{"formula": "Al1 In1 Mg1 S2 Se2", "sg": "C2", "xc": "DFT (r2SCAN)", "static dielectric constant": 8}
{"formula": "BaSrH3I", "sg": "C2/m", "case": "on the lattice of BaSrH3Br", "xc": "DFT (PBEsol)", "static dielectric constant": 10}
{"formula": "CaPdO3", "sg": "C2/m", "xc": "DFT (PBEsol)", "static dielectric constant": 23}
{"formula": "chalcopyrite copper aluminum diselenide", "sg": "I-42d", "case": "+1% equibiaxial strain in (100)", "observed": "unstrained CuAlSe2 (I-42d): static permittivity = 8.28 (in the basal plane, polarised infrared reflectivity)", "xc": "DFT (PBEsol)", "remark": "doubtful", "static dielectric constant": 10}
{"formula": "ordered Sr0.75Ca0.25O2", "sg": "P2", "xc": "DFT (PBEsol)", "static dielectric constant": 9}
{"formula": "CaTiF6", "sg": "Fm-3m", "case": "+1% uniaxial strain along [110]", "xc": "DFT (r2SCAN)", "static dielectric constant": 6}
{"formula": "Br1 Cl5 Ga1 Ge1 Na1", "sg": "P1", "xc": "DFT (PBEsol)", "static dielectric constant": 15}
{"formula": "Ba1 O6 Sn1 W1", "sg": "P312", "case": "in the unit cell of SrSnWO6", "xc": "DFT (PBEsol)", "static dielectric constant": 16}
{"formula": "Bi1 O3 Sc1", "sg": "Cc", "case": "+3% biaxial strain in (100), no Poisson relaxation", "xc": "DFT (r2SCAN)", "static dielectric constant": 32}
{"formula": "ordered Rb0.8Cs0.2H", "sg": "R-3m", "xc": "r2SCAN+D4", "static dielectric constant": 8}
{"formula": "ordered BeSe0.75S0.25", "sg": "Amm2", "xc": "DFT (r2SCAN)", "static dielectric constant": 7}
{"formula": "trigonal lithium hexafluorozirconate", "xc": "DFT (PBEsol)", "static dielectric constant": 10}
{"formula": "scheelite strontium tungstate", "sg": "I41/a", "case": "under uniaxial strain of +1.5% in the [110] direction", "observed": "unstrained SrWO4 (scheelite, I41/a): static permittivity = 8.1 (ceramic, at microwave frequency)", "xc": "DFT (PBEsol)", "static dielectric constant": 10}
{"formula": "Cd1 Mg2 O5 Zn2", "sg": "I-4m2", "xc": "DFT (PBEsol)", "remark": "doubtful", "static dielectric constant": 9}
{"formula": "Cd1 Mg1 S3 Se1 Zn2", "sg": "Cm", "xc": "DFT (PBEsol)", "static dielectric constant": 9}
{"formula": "Cd3Mg2SeTe4", "sg": "I-4m2", "case": "at 2 GPa", "xc": "DFT (PBEsol)", "remark": "doubtful", "static dielectric constant": 10}